ordered In$_{0.5}$Ga$_{0.5}$Sb (#156)
functional: PET-OMAD-S (machine-learned potential)
isotropic shear modulus μ (Hill approximation): 21.20 GPa
E$_{Hill}$: 54.78 GPa
elastic constant C$_{11}$: 71.68 GPa
elastic constant C$_{12}$: 32.04 GPa
elastic constant C$_{13}$: 24.39 GPa
elastic constant C$_{33}$: 90.06 GPa

B2 YAu
functional: DFT (PBE)
elastic constant C$_{44}$: 33.52 GPa
Hill-averaged Poisson ratio: 0.330
longitudinal sound speed in the polycrystalline material: 3.565 km s⁻¹
polycrystalline transverse sound velocity: 1.794 km s⁻¹
Debye temperature from elastic constants: 209.3 K

S5 Te1 Zn6 (#8)
functional: PET-OMAD-S (machine-learned potential)
remark: without LO-TO splitting
highest optical phonon frequency at Γ: 334 cm-1

MnFePdNi (Pmmm)
functional: PET-OMat-S (machine-learned potential)
average volume per atom: 13.0 Å³ per atom

alpha-NaAlO$_2$, under biaxial strain of +2.4% in the (0001) plane
functional: GLLB-SC
harmonic average of the effective mass of holes over crystal directions: 2.178 m₀

Co4 Mo1 Ti1 (#216), under uniaxial strain of +1% in the [111] direction
functional: DFT (PBEsol)
electronic density of states near the Fermi level (within about 0.2 eV): 1.754 states/eV per atom
strain energy: 1.209 meV/atom
tension-positive uniaxial stress: 3.677 GPa

C6 Hf1 Si3 Ti2 (#157)
functional: DFT (PBE)
harmonic average of the effective mass of holes over crystal directions: 1.077 m₀

AuAlSe2 (Pmn21), +2.4% uniaxial strain along [100]
functional: PBE+D3(BJ)
lattice parameter along the a axis: 4.022 Å
length of lattice vector b: 10.67 Å
c: 4.329 Å
mass density: 6.826 g/cc
average nearest-neighbour interatomic distance: 2.463 Å
minimum first-shell distance around Se: 2.388 Å

WRuO4 (P-421m), +3% biaxial strain in the (001) plane, other dimensions held
functional: DFT (PBEsol)
remark: doubtful: the gap is so narrow that the bands may be crossed or inverted
computed bandgap: 0.06 eV

cubic Laves phase HfNi$_2$
functional: r2SCAN meta-GGA
average volume per atom: 13.4 Å³ per atom
lab value: volume 13.72 Å³/atom (diffraction)

Ge3 Hf1 O8 (#111)
functional: PW91
computed bandgap: 1.88 eV

Li9Pb4 (P63/mmc)
functional: RPBE
electronic density of states near the Fermi level (within about 0.4 eV): 0.270 states/eV per atom

Al7 Co1 (#10), under biaxial strain of +1.5% in the (001) plane
functional: PET-OMAD-S (machine-learned potential)
strain energy: 3.329 meV/atom
average in-plane stress (σ$_{xx}$ + σ$_{yy}$)/2 (tensile > 0): 2.292 GPa

WMoTe4 (Pmma)
functional: HSE06@PBE
computed E$_g$ (direct): 1.256 eV

Mg1 Pb1 S1 Se1 (#160)
functional: DFT-LDA
computed E$_g$ (direct): 1.002 eV

cinnabar HgTe, (0001) in-plane biaxial strain of +2.25%, no out-of-plane cell relaxation
functional: DFT (PBE)
strain energy: 1.491 meV/atom
average in-plane stress (σ$_{xx}$ + σ$_{yy}$)/2 (tensile > 0): 0.429 GPa

ordered Cd$_{0.125}$Zn$_{0.875}$S (#156), [0001], [1$\bar{1}$00] shear strain component = +1.8%
functional: DFT (PBE)
average nearest-neighbour interatomic distance: 2.365 Å
minimum first-shell distance around Cd: 2.493 Å
maximum distance from Cd to its first-shell neighbors: 2.549 Å

Cl4 K2 Pd1 (#123)
functional: DFT-LDA
computed E$_g$ (direct): 1.405 eV
lab value: optical gap 1.83 eV (single crystal, 8 K, optical absorption)

Cr3Si-type Nb$_3$Si
functional: DFT (PBE)
bulk elastic modulus: 182 GPa

Ir1 Pt1 (#166), (10$\bar{1}$0) in-plane biaxial strain of +3%, no out-of-plane cell relaxation
functional: MACE-MPA-0 (machine-learned potential)
remark: without LO-TO splitting
highest optical phonon frequency at Γ: 139 cm-1

Ca1 Cd2 (#191)
functional: SevenNet-l3i5 (machine-learned potential)
average volume per atom: 26.5 Å³ per atom

Al1 Ga1 N1 Sb1 (#187)
functional: DFT (PBE)
remark: doubtful
electronic density of states near the Fermi level (within about 0.2 eV): 0.219 states/eV per atom

ferroelectric orthorhombic ZrO$_2$
functional: DFT (PBEsol)
lowest q = 0 optical phonon frequency ν$_{opt}$ (minus sign if imaginary): 125.1 cm-1
one-third of the trace of the high-frequency dielectric tensor: 5.524
directionally averaged long-wavelength refractive index: 2.350
lab value: ZrO2 (phase not stated): electronic permittivity 4.8 (refractive index squared), refractive index 2.2 (average index)

As1 Bi1 Mn2 (#187)
functional: DFT (PBEsol)
formation energy: 0.10 eV atom⁻¹